Q: What does DFT-PBEsol give for C2 Ti1 V1 (#160)?
A: The cell volume per atom is 9.5 Å3/atom.

Q: What does r²SCAN+D3(BJ) give for stannite Cu$_2$CdSiTe$_4$ (#121)?
A: The cell volume per atom is 27.5 Å3/atom.

Task: estimate the r²SCAN+D3(BJ)-ATM result for Ca1 Cd1 F2 H2 O2 (#6).
Answer: cell volume per atom 11.7 Å3/atom

Q: What does DFT-PBEsol give for Al1 As1 In2 Sb2 (#119) (+3% (001) biaxial strain)?
A: The cell volume per atom is 31.4 Å3/atom.

Q: What does MACE-MPA-0 (machine-learned potential) give for B1 La1 Ni1 Rh2 (#123)?
A: The cell volume per atom is 15.2 Å3/atom.

Task: estimate the DFT-PBEsol result for B3 Os2 (#194).
Answer: cell volume per atom 9.5 Å3/atom

When GaCuO2 (R-3m) is measured, the volume is 11.32 Å³/atom (diffraction).
Task: estimate the DFT-r2SCAN result for 2H-GaCuO$_2$.
Answer: cell volume per atom 11.0 Å3/atom

Task: estimate the BLYP result for BaAg2SiTeS2Se (Cm) (remark: doubtful: this method may have relaxed the cell to another structure than the given one).
Answer: cell volume per atom 29.5 Å3/atom

Task: estimate the DFT-r2SCAN result for Cd1 Na2 Se4 Si1 (#121).
Answer: cell volume per atom 24.0 Å3/atom

Task: estimate the rVV10 result for CdI2-type HfS$_2$.
Answer: cell volume per atom 22.7 Å3/atom

Q: What does DFT-PBEsol give for Al2 In1 Li3 Te6 (#82)?
A: The cell volume per atom is 30.4 Å3/atom.

Q: What does DFT-r2SCAN give for Al1 S4 Tl1 Zn1 (#82)?
A: The cell volume per atom is 22.8 Å3/atom.

Task: estimate the DFT-PBEsol result for Bi1 Na1 O6 Zr2 (#44).
Answer: cell volume per atom 13.3 Å3/atom

Task: estimate the PET-OMat-S (machine-learned potential) result for Bi1 Ga2 Sb5 Sn2 Zn2 (#5).
Answer: cell volume per atom 32.5 Å3/atom

Task: estimate the DFT-HSE06 result for Ca1 Mg1 O5 Zn3 (#44).
Answer: cell volume per atom 12.9 Å3/atom

Q: What does PET-OMAD-S (machine-learned potential) give for Al1 Li2 Se4 Tl1 (#82)?
A: The cell volume per atom is 24.8 Å3/atom.

Q: What does PET-OMat-S (machine-learned potential) give for Au2 Cu1 Pd6 Zn3 (#65)?
A: The cell volume per atom is 15.1 Å3/atom.

Q: What does PET-MAD-S 1.6 (machine-learned potential) give for γ-TiAl (#123) (uniaxial strain ε = -2% along [001])?
A: The cell volume per atom is 16.0 Å3/atom.

Experimentally, unstrained As1 Mn2 (P4/nmm) has a volume of 14.86 Å³/atom (diffraction).
Q: What does PET-OMat-S (machine-learned potential) give for As1 Mn2 (#129) (uniaxial strain ε = +1% along [100])?
A: The cell volume per atom is 13.9 Å3/atom.

Task: estimate the DFT-HSE06 result for Ca1 Co2 Si2 (#139).
Answer: cell volume per atom 14.7 Å3/atom

Q: What does DFT-PBEsol give for Mo2 N1 Ta1 (#12)?
A: The cell volume per atom is 13.3 Å3/atom.

Task: estimate the DFT-r2SCAN result for As1 I6 Li2 Tl1 (#148).
Answer: cell volume per atom 38.0 Å3/atom

Q: What does HISS give for TiZrC (R-3m)?
A: The cell volume per atom is 15.0 Å3/atom.

Task: estimate the PET-OMAD-S (machine-learned potential) result for Ge1 O8 Si2 Sn1 (#71).
Answer: cell volume per atom 9.3 Å3/atom